Computed values

crystal  space group  case  expt.  method  theoretical E_gap [eV]
SrRuCdH6  F-43m, #216  -  -  HSE06  3.91
Rb3TlF6  Fm-3m  -  -  HSE06  5.60
KSn3SbTe5  R3m, #160  -  -  HSE06  0.44
K3Cd4As4  I4/mmm, #139  -  -  r2SCAN  0.00
Cs2CdI2Cl2  I4/mmm, #139  -  -  DD-RSH-CAM with spin-orbit coupling  4.57
CdCl  C2/m  -  -  HSE06  2.77
RbGeCl3  P21/m  -  optical gap 3.9 eV (powder, UV-visible absorption edge)  r2SCAN+rVV10  3.99
HfSeS  P-3m1, #164  -  -  HSE06  1.04
Ba2HfPoO6  Fm-3m, #225  -  -  HSE06  4.06
GaRhO3  R3c  start: r²SCAN  -  GW (G0W0@r2SCAN)  2.81
Cs2PtCl4F  P4/mmm, #123  -  -  HSE06  1.78
beta-In2Se3  R-3m  -  band gap 1.31 eV (β)  HSE06  0.82
GaSn2Br4Cl  I4/mcm, #140  -  -  r2SCAN  2.86
Ca(SCN)2  C2/c, #15  -  -  HSE06  4.60
HfGeTe4  Pmn21, #31  -  HfGeTe4 (Cmc21): band gap 0.6 eV (UV-vis-NIR absorption)  G0W0 with spin-orbit coupling  1.04
KLiSe  P4/nmm, #129  -  -  HSE06  3.53